DFT results

r2SCAN run on BiSbSeTe2, neutral Te vacancy (site 4 of 4) in a sheet, 20-atom simulation cell (remark: doubtful) finished: electron affinity = 4.43 eV
LDA run on TiSi in Cmmm, (010) surface, 10.5 Å film finished: DOS near EF (about ±0.2 eV) = 0.747 states/eV per atom
r2SCAN run on PtHg2GaPb2 in R-3m, (11-20) surface, 9.5 Å film (remark: doubtful: it includes the strain energy of another functional's geometry) finished: surface energy σ = 0.52 J/m²
PBEsol run on fluorite-type LuH2 in Fm-3m, cubic, (110)-oriented surface, thickness t = 7.0 Å finished: surface energy σ = 1.41 J/m²
optB88-vdW run on TiMoN in I41md, tetragonal, (110)-oriented surface, thickness t = 5.9 Å finished: electron work function = 3.76 eV
PBE run on Pd2GeSi in Pmc21, (010) surface, 18.8 Å film finished: surface energy σ = 1.43 J/m²
rev-vdW-DF2 run on BiCrS2Br2 in Pmm2, sheet, 2 layers (remark: doubtful) finished: electron work function = 6.32 eV
MACE-MPA-0 (machine-learned potential) run on AgLiCl2 in R-3m, rhombohedral finished: heat of formation = -1.20 eV atom⁻¹
HSE06@PBE run on chalcopyrite LiInTe2, (110)-oriented surface, thickness t = 9.2 Å finished: theoretical Eg = 2.38 eV; vs measured: bulk LiInTe2 (chalcopyrite, I-42d): band gap 1.46 eV
PBE+D3(BJ) run on YCI in C2/m, sheet, 1 layer finished: electron work function = 4.36 eV
PBEsol run on Ni, slab cut parallel to the (110) plane, thickness ~9 Å, Pd replacing the outermost Ni atoms finished: DOS near EF (about ±0.2 eV) = 1.652 states/eV per atom, spin polarisation near the Fermi level = -72.66 %, max. atomic spin moment ms = 0.790 μB
r2SCAN run on Ba2ZrTiO6 in Fm-3m, cubic finished: theoretical Eg = 2.80 eV; vs measured: Ba2ZrTiO6 (alloy, Pm-3m): band gap 3.3 eV (diffuse reflectance)